DFT results

| Crystal | Symmetry | Case | Method | Remark | Theoretical smallest direct gap [eV] | experimental value |
|---|---|---|---|---|---|---|
| AlScN₂ | P4/mmm | +1.2% [110] uniaxial strain | GW (G0W0 from PBE) | - | 1.716 | - |
| rhombohedral BaTiO3 | R3m | -1.5% uniaxial strain along [0001] | LDA | - | 2.266 | unstrained BaTiO3 (P4mm): smallest direct gap 3.05 eV (298 K, optical absorption) |
| GaBNP | P3m1 | +2.4% equibiaxial strain in (0001) | HSE06@PBE | - | 1.198 | - |
| β-Li₃Sb | - | - | GGA-PBEsol | - | 2.428 | Li3Sb (Fm-3m): smallest direct gap 3.1 eV (film, optical) |
| ZnMgO₂ | R3̄m | +1.5% equibiaxial strain in (112̄0) | PBE0@PBE | - | 5.302 | ZnMgO2 (alloy, P63mc): band gap 4.5 eV (film) |
| MgK₂Cl₄ | I4/mmm | - | HSE06@PBE | - | 6.552 | - |
| AlInScN₃ | P3m1 | +1% [0001] uniaxial strain | HSE03 | - | 3.241 | - |
| ZnCd₂S₂Se | I4̄m2 | - | GLLB-SC | - | 2.158 | - |
| ZnTe | - | at p = 2 GPa | GGA-PBEsol | - | 1.433 | ZnTe (F-43m) at ambient pressure: band gap 2.26 eV (bulk) |
| ZnO | - | +2% strain along [0001], no Poisson relaxation | LDA+U | - | 1.133 | unstrained ZnO (adamantine, P63mc): band gap 3.3 eV (300 K) |
| CdBeSSe | P3m1 | - | HSE06@PBE | - | 1.966 | - |
| AlGaSb₂ | P4̄m2 | under biaxial strain of +2.4% in the (001) plane, other dimensions fixed | HSE06@PBE | - | 0.707 | - |
| zinc-blende CdSe | F-43m | -1% biaxial strain in the (001) plane | HSEsol | - | 1.428 | unstrained CdSe (sphalerite, F-43m): band gap 1.7 eV (300 K, direct) |
| PtRb₂S₂ | Immm | - | HSE06@PBE | - | 3.009 | - |
| clausthalite (PbSe) | - | - | GW (G0W0 from PBE) | - | 0.605 | smallest direct gap 0.29 eV (rocksalt, 300 K, direct) |
| cubic BiK₃ | Fm3̄m | - | HSE06@PBE | - | 0.791 | - |
| BN | F-43m | at 6 GPa | GW (G0W0 from PBE) | - | 11.15 | BN (hexagonal (h-BN), P63/mmc): smallest direct gap 6.4 eV (film, 300 K, photocurrent spectroscopy) |
| antiperovskite Ca₃NSb | - | lattice parameters set to Ca₃NBi values | LDA | - | 0.367 | - |
| cubic perovskite ZnRbF₃ | - | lattice parameters set to KZnF₃ values | HSE06@PBE | - | 7.872 | - |
| LaBr₃ | P6₃/m | lattice parameters set to LaCl₃ values | RPBE | - | 3.144 | LaBr3 (hexagonal, P63/m): band gap 5.6 eV (single crystal, Ce-doped) |
| delafossite CuAlO2 | R-3m | +1.5% uniaxial strain along [11-20] | GGA-PBEsol | - | 2.570 | - |
| Li₃As | Fm3̄m | lattice parameters set to Li₃Sb values | PBE0 | - | 2.692 | - |
| GaAs | - | -4.5% equibiaxial strain in (001) | MS2 | - | 1.078 | unstrained GaAs (cubic, F-43m): band gap 1.35 eV |
| wurtzite ZnS | P63mc | +2.4% uniaxial strain along [0001] | GLLB-SC | - | 3.629 | unstrained ZnS (P63mc): band gap 3.87 eV |
| Ga₂BP₃ | P3m1 | - | GW (G0W0 from PBE) | - | 1.650 | - |
| AlSb | - | under biaxial strain of +3% in the (110) plane, other dimensions fixed | GGA-PBEsol | - | 0.859 | unstrained AlSb (F-43m): smallest direct gap 2.2 eV |
| GaBAs₂ | P4̄m2 | -2% equibiaxial strain in (001) | PBEsol0 | doubtful: the step to a band edge, which was taken from another method's bands, may not hold here | 1.943 | - |
| zinc-blende ZnSe | F-43m | -1% biaxial strain in the (111) plane | GW (G0W0 from PBE) | - | 2.412 | unstrained ZnSe (F-43m): band gap 2.67 eV (300 K, direct) |
| BeLiAs | P4/nmm | lattice parameters set to LiBeP values | mBJ | - | 1.917 | - |
| 2H-SiC | - | - | r2SCAN+rVV10 | - | 4.463 | SiC (3C, F-43m): smallest direct gap 5.8 eV (X5v-X1c critical point transition, assigned with band calculation, reflectivity) |
| PbSb₂O₆ | P3̄1m | - | LDA (VWN) | - | 2.309 | - |
| Si₂GeSn | Pmm2 | +0.75% equibiaxial strain in (001) | PW91 | doubtful: the gap is so narrow that the bands may be crossed or inverted | 0.313 | - |